ilmenite-type magnesium metagermanate (R-3), ruthenium incorporated on the magnesium sublattice, site fraction 1/8 by DD-RSH-CAM -> calculated largest energy gap near the Fermi level 5.084 eV, calculated ε(lowest unoccupied) − ε(highest occupied) 5.084 eV [experimental value: undoped MgGeO3 (Pbca): optical gap 5.68 eV (polycrystal, 295 K, diffuse reflectance)]
BaO6RuSb (P312), neutral interstitial barium, periodic cell with 27 atoms by HSE06 hybrid DFT (remark: doubtful) -> calculated largest energy gap near the Fermi level 1.436 eV
AlGa2N4Sc (Amm2) by HSE12 -> calculated largest energy gap near the Fermi level 4.088 eV, calculated ε(lowest unoccupied) − ε(highest occupied) 4.088 eV
MgS3TeZn3 (Pm), lithium incorporated on the zinc sublattice (site 3 of 3), 4.17% Li-doped by r²SCAN+D3(BJ) -> calculated largest energy gap near the Fermi level 1.690 eV, calculated ε(lowest unoccupied) − ε(highest occupied) 0.000 eV
LiO2RbZn (I-4m2), cadmium incorporated on the lithium sublattice, site fraction 1/5 by HSE06 hybrid DFT -> calculated largest energy gap near the Fermi level 2.842 eV, calculated ε(lowest unoccupied) − ε(highest occupied) 0.000 eV
Br13Cs6Li9S2 (P1), dopant pair: middle by MS0 -> calculated largest energy gap near the Fermi level 3.203 eV, calculated ε(lowest unoccupied) − ε(highest occupied) 3.203 eV
lithium manganate(V) (Pmn21) by HSE06 hybrid DFT -> calculated largest energy gap near the Fermi level 3.617 eV, calculated ε(lowest unoccupied) − ε(highest occupied) 3.617 eV, highest spin magnetic moment among all atomic sites 1.666 Bohr magnetons
Ag3As2CsRb2 (R-3m), neutral rubidium on the cesium site, periodic cell with 32 atoms by r²SCAN0 -> calculated largest energy gap near the Fermi level 2.727 eV, calculated ε(lowest unoccupied) − ε(highest occupied) 2.727 eV
MgZn3STe3 (Pm), Se substituting for Te (next to 2 Mg and 2 Zn), 1 in 12 by HSE06 hybrid DFT -> calculated largest energy gap near the Fermi level 1.578 eV, calculated ε(lowest unoccupied) − ε(highest occupied) 1.578 eV
HfTi2SnS8 (P3m1), P substituting for S (site 6 of 8), 1 in 24 by HSE06+D3(BJ) -> calculated largest energy gap near the Fermi level 0.486 eV, calculated ε(lowest unoccupied) − ε(highest occupied) 0.000 eV
O6RuScSr2 (R-3) by r²SCAN-L (remark: not the ground state) -> calculated largest energy gap near the Fermi level 0.344 eV, calculated ε(lowest unoccupied) − ε(highest occupied) 0.344 eV
InO6SbSr2 (C2/m), neutral vacant oxygen site (4-fold site), periodic cell with 30 atoms by HSE06 hybrid DFT -> calculated largest energy gap near the Fermi level 2.381 eV, calculated ε(lowest unoccupied) − ε(highest occupied) 2.381 eV [experimental value: InO6SbSr2 (P21/c): optical gap 4.0 eV (roughly, leaving aside a weak absorption at lower energies, at room temperature, by diffuse reflectance, on a powder)]
orthorhombic cadmium stannate, lithium incorporated on the cadmium sublattice, site fraction 1/8 by DFT-LDA -> calculated largest energy gap near the Fermi level 0.666 eV, calculated ε(lowest unoccupied) − ε(highest occupied) 0.000 eV
F5GaSn (C2/c) by HSE06 hybrid DFT -> calculated largest energy gap near the Fermi level 4.999 eV, calculated ε(lowest unoccupied) − ε(highest occupied) 4.999 eV
wolframite InTaO4 (P2/c) by GW (G₀W₀@r²SCAN) -> calculated largest energy gap near the Fermi level 5.484 eV, calculated ε(lowest unoccupied) − ε(highest occupied) 5.484 eV
BaBF5 (Pmn21), Si substituting for B, 1 in 4 by r2SCAN meta-GGA -> calculated largest energy gap near the Fermi level 4.089 eV, calculated ε(lowest unoccupied) − ε(highest occupied) 2.493 eV
H6CdI2C2N2O2 (P-1), silicon incorporated on the carbon sublattice, site fraction 1/4 by DD-r²SCANH -> calculated largest energy gap near the Fermi level 5.549 eV, calculated ε(lowest unoccupied) − ε(highest occupied) 5.549 eV
beta′-molybdenum(VI) oxide, tellurium incorporated on the molybdenum sublattice (site 1 of 2), site fraction 1/8 by HSE06 hybrid DFT (remark: doubtful: the cell isn't fully relaxed) -> calculated largest energy gap near the Fermi level 2.945 eV, calculated ε(lowest unoccupied) − ε(highest occupied) 2.945 eV [experimental value: undoped MoO3 (α): band gap 3.0 eV (approximate, reported values vary from 2.7 to 3.2 eV)]
lonsdaleite silicon, vanadium at a substitutional site, site fraction 1/36 by HSE06 hybrid DFT (remark: doubtful: the moment doesn't fit the electron count, so bands are partly filled on this k-mesh) -> calculated largest energy gap near the Fermi level 0.831 eV, calculated ε(lowest unoccupied) − ε(highest occupied) 0.000 eV, total spin magnetic moment of the cell 2.515 Bohr magnetons, highest spin magnetic moment among all atomic sites 2.232 Bohr magnetons [experimental value: undoped Si (4-layer polytype, P63/mmc): band gap 1.2 eV (optical transmission)]
Ge5S2Se2Te (R3m), neutral vacant sulfur site (site 1 of 2), periodic cell with 40 atoms by HSE06 hybrid DFT -> calculated largest energy gap near the Fermi level 0.206 eV, calculated ε(lowest unoccupied) − ε(highest occupied) 0.167 eV
Bi2Sb2S3Te3, neutral Bi vacancy in a sheet, 20-atom cell by HSE12 -> calculated largest energy gap near the Fermi level 0.915 eV, calculated ε(lowest unoccupied) − ε(highest occupied) 0.000 eV
Li4Sr3Si2N6 (C2/m) by HSEsol -> calculated largest energy gap near the Fermi level 3.116 eV, calculated ε(lowest unoccupied) − ε(highest occupied) 3.116 eV
zinc telluride (P6422) by DD-PBE0 -> calculated largest energy gap near the Fermi level 0.992 eV, calculated ε(lowest unoccupied) − ε(highest occupied) 0.992 eV [experimental value: ZnTe (F-43m): band gap 2.26 eV (bulk)]
Al4Ga3InSe8 (P3m1) by HSE06+D3(BJ) -> calculated largest energy gap near the Fermi level 1.306 eV, calculated ε(lowest unoccupied) − ε(highest occupied) 1.306 eV
KGaPH (P3m1), As substituting for P, 11.1% As by DFT-LDA -> calculated largest energy gap near the Fermi level 1.565 eV, calculated ε(lowest unoccupied) − ε(highest occupied) 1.565 eV
Cd5HgSe6 (Cm), aluminum incorporated on the cadmium sublattice (site 4 of 5), site fraction 1/15 by DFT (PBEsol) -> calculated largest energy gap near the Fermi level 0.269 eV, calculated ε(lowest unoccupied) − ε(highest occupied) 0.000 eV
cubic yttria by HSE06 hybrid DFT -> calculated largest energy gap near the Fermi level 5.653 eV, calculated ε(lowest unoccupied) − ε(highest occupied) 5.653 eV [experimental value: band gap 5.6 eV (cubic)]
rubidium copper trichloride (C2/c), neutral vacant chlorine site (site 2 of 3), periodic cell with 40 atoms by DFT-LDA -> calculated largest energy gap near the Fermi level 2.852 eV, calculated ε(lowest unoccupied) − ε(highest occupied) 0.000 eV
LiMnPO5 (P-1), neutral O vacancy (site 4 of 5), 32-atom cell by mBEEF -> calculated largest energy gap near the Fermi level 1.175 eV, calculated ε(lowest unoccupied) − ε(highest occupied) 1.175 eV
I3RhTe6 (R-3c) by SCAN+rVV10 -> calculated largest energy gap near the Fermi level 1.044 eV, calculated ε(lowest unoccupied) − ε(highest occupied) 1.044 eV
Pb4S3Se3Sn2 (P1), germanium incorporated on the lead sublattice (site 4 of 4), site fraction 1/8 by HISS -> calculated largest energy gap near the Fermi level 1.454 eV, calculated ε(lowest unoccupied) − ε(highest occupied) 1.454 eV
BrPZn2 (P-4m2) by HSE06 hybrid DFT -> calculated largest energy gap near the Fermi level 2.458 eV, calculated ε(lowest unoccupied) − ε(highest occupied) 2.458 eV